Calculated properties

At the vdW-DF3-opt1 level, hcp Fe (remark: without LO-TO splitting) shows a top zone-centre optical mode of 342 cm^-1.

At the DFT (r2SCAN) level, GeO<sub>2</sub> [I4<sub>1</sub>/amd, No. 141] (remark: without LO-TO splitting) shows a top zone-centre optical mode of 832 cm^-1. When GeO2 (rutile-type, P42/mnm) is measured, the highest zone-centre phonon is 873 cm⁻¹ (300 K, micro-Raman spectroscopy).

According to rVV10, Ag<sub>2</sub>Bi<sub>2</sub>O<sub>2</sub>SSe [P4mm, No. 99] (remark: without LO-TO splitting) has a top zone-centre optical mode of 397 cm^-1.

According to DFT (PBEsol), Al<sub>6</sub>PAs<sub>3</sub>Sb<sub>2</sub> [P-4m2, No. 115] (remark: without LO-TO splitting) has a top zone-centre optical mode of 404 cm^-1.

At the hybrid DFT (HSE06) level, SrN<sub>6</sub> [Fddd, No. 70] (remark: without LO-TO splitting) shows a top zone-centre optical mode of 2223 cm^-1.

At the PET-OMat-S (machine-learned potential) level, Au<sub>4</sub>AgSn<sub>3</sub> [Pmm2, No. 25] (under uniaxial strain of +1% in the [001] direction) (remark: without LO-TO splitting) shows a top zone-centre optical mode of 166 cm^-1.

At the DFT (LDA) level, PdNiIn<sub>2</sub> [Fm-3m, No. 225] (remark: without LO-TO splitting) shows a top zone-centre optical mode of 165 cm^-1.

According to DFT (r2SCAN), AgCu<sub>2</sub>PS<sub>4</sub> [Pmn2<sub>1</sub>, No. 31] (under biaxial strain of -0.8% in the (001) plane) (remark: without LO-TO splitting) has a top zone-centre optical mode of 506 cm^-1.